Crystal	Symmetry	System	Theory	Remark	Result	measured
monoclinic Hf₂TaNbC₄	P2/m	-	HSE06 hybrid DFT	-	density of states within about 0.2 eV of the Fermi level 0.261 states/eV per atom	-
orthorhombic Sc₂SiAl	Pmma	-	MS2	-	calculated band gap 0.0 eV	-
ZnGa2GeN4	I-42m	-	r2SCAN meta-GGA	-	lowest optical phonon at the zone centre (negative if imaginary) 180.9 cm⁻¹; mean lattice thermal conductivity at 300 K 85.21 W/(m K); lattice thermal conductivity across the c axis at 300 K 84.06 W/(m K); lattice thermal conductivity along the c axis at 300 K 87.51 W/(m K); mean lattice thermal conductivity at 300 K with a single isotope of each element 94.85 W/(m K)	-
MnCr2SnO6	R3	-	AM05	-	largest spin moment on one atom 4.316 μB	-
orthorhombic SrCd₄Se₂S₃	Immm	-	PET-OMAD-S (machine-learned potential)	-	shear modulus (Hill average) 29.94 GPa; Young's modulus (Hill average) 78.07 GPa; Poisson's ratio (Hill average) 0.304; longitudinal speed of sound in a polycrystal 4.223 km/s; transverse speed of sound in a polycrystal 2.242 km/s; elastic Debye temperature 266.0 K	-
monoclinic FrAgF₅	C2/m	-	r2SCAN+D3(BJ)	-	volume 18 Å³/atom	-
tetragonal NaAlSe₂	I4̄2d	-	r2SCAN meta-GGA	-	volume 26 Å³/atom	NaAlSe2 (C2/c): volume 24.88 Å³/atom (diffraction)
ReRh2	Cmcm	-	BEEF-vdW	-	density of states within about 0.2 eV of the Fermi level 0.692 states/eV per atom	-
Ag2AuIn	R3m	on the lattice of Ag2ZnIn	LAK	doubtful	mean Fermi velocity 10.59 10⁵ m/s	-
Cd2Hg2Zn3Te7	R3m	-	HSE06 hybrid DFT	-	lattice constant a 4.514 Å; lattice constant c 77.58 Å; density 6.241 g/cm³; mean distance to the nearest neighbour 2.733 Å	-
monoclinic MgCd₂HgTe₄	Pm	at a pressure of 2 GPa	PET-OMat-S (machine-learned potential)	-	volume 34 Å³/atom	-
MgMoN2	P63/mmc	-3% biaxial strain in the (10-10) plane	DFT-LDA	-	calculated smallest direct gap 1.319 eV	-
Sc2AgGa3	Pmm2	-	HSE06 hybrid DFT	-	formation energy -0.6 eV/atom	-
tetragonal WRu₂Ni	P4/mmm	under uniaxial strain of +1% in the [001] direction	optB86b-vdW	-	density of states within about 0.2 eV of the Fermi level 0.639 states/eV per atom; mean Fermi velocity 4.369 10⁵ m/s; energy relative to the unstrained cell 0.949 meV/atom; uniaxial stress, positive in tension 2.408 GPa	-
MoCo	P4/mmm	+2% biaxial strain in the (001) plane	DFT-LDA	-	volume 12 Å³/atom	-
orthorhombic NiAu₂CuSn₂	Immm	at a pressure of 8 GPa	DFT (PBEsol)	-	density of states within about 0.2 eV of the Fermi level 0.393 states/eV per atom	-
monoclinic PbSb₂O₆	C2/m	same cell size and shape as PbV₂O₆	HSE06 hybrid DFT	-	lowest optical phonon at the zone centre (negative if imaginary) 51.06 cm⁻¹	-
wurtzite CdSe	P63mc	-	r2SCAN0	-	calculated smallest direct gap 2.617 eV	band gap 1.74 eV (hexagonal)
WAlN2	P3m1	-	PET-MAD-S 1.6 (machine-learned potential)	-	shear modulus (Hill average) 134.2 GPa; Young's modulus (Hill average) 340.2 GPa; elastic constant C11 415.9 GPa; elastic constant C12 149.8 GPa; elastic constant C13 119.9 GPa; elastic constant C33 608.9 GPa	-
monoclinic Ti₂TaSi₃	P2/m	-	MACE-MPA-0 (machine-learned potential)	-	formation energy -0.4 eV/atom	-
NaAg2BiCl6	R3	-	evGW@r2SCAN	-	calculated band gap 5.5 eV	-
NaRhO2	R3m	-	Hartree-Fock	-	calculated smallest direct gap 13.26 eV	NaRhO2 (R-3m): band gap 1.8 eV (298 K, UV-vis diffuse reflectance)
orthorhombic CrP	Cmcm	-	DFT-LDA	doubtful: it includes the strain energy of another functional's geometry	formation energy -0.4 eV/atom	CrP (Pnma): formation enthalpy -124.2 kJ/mol (298.15 K, chemical vapour transport equilibria)
tetragonal Cs₂Na₂Mg₄AsP₃	I4mm	-	SCAN+rVV10	-	volume 27 Å³/atom	-